formula; space group; case; functional; remark; highest zone-center phonon [cm-1]; measured
monoclinic Ni2TaPO7; Cm, No. 8; -; DFT-PBEsol; "not the ground state; without LO-TO splitting"; 1087; -
NiAs-type scandium monotelluride; -; -; DFT (LDA); without LO-TO splitting; 237; -
orthorhombic Cu2CdGeS2Se2; Fmm2, No. 42; -3.6% (001) biaxial strain; DFT-HSE06; without LO-TO splitting; 373; -
trigonal Pb2SnSSe2; P-3m1, No. 164; -; BEEF-vdW; without LO-TO splitting; 193; -
Ag6AsPS8; Pm; -2.4% uniaxial strain along [100], other dimensions held; DFT-HSE06; without LO-TO splitting; 542; -
monoclinic ScBiSb2Se2Te4; Pm, No. 6; +1.5% (010) biaxial strain; PET-MAD-S 1.6+D3(BJ) (machine-learned potential); without LO-TO splitting; 227; -
tetragonal PtPdSi4; P4/mmm, No. 123; under 5 GPa pressure; MACE-MPA-0 (machine-learned potential); without LO-TO splitting; 304; -
SiC; Cmmm; at 9 GPa; GFN1-xTB (tight binding); without LO-TO splitting; 1341; SiC (3C (zinc blende), F-43m) at ambient pressure: highest zone-centre phonon = 797.5 cm⁻¹ (292 K, FTIR reflectance)
monoclinic FeCo4Pd; P2/m, No. 10; -; DFT-r2SCAN; without LO-TO splitting; 301; -
β-NaFeO2-type magnesium silicon nitride; -; uniaxial [100] strain of +2.4%; DFT-PBEsol; without LO-TO splitting; 942; unstrained MgSiN2 (wurtzite-derived orthorhombic, Pna21): highest zone-centre phonon = 1026 cm⁻¹ (powder, Raman)
rhombohedral CsCO3; R-3c, No. 167; -; HISS; without LO-TO splitting; 1484; -
monoclinic Lu2Si2Se7; C2/m, No. 12; -; DFT-PBEsol; without LO-TO splitting; 420; -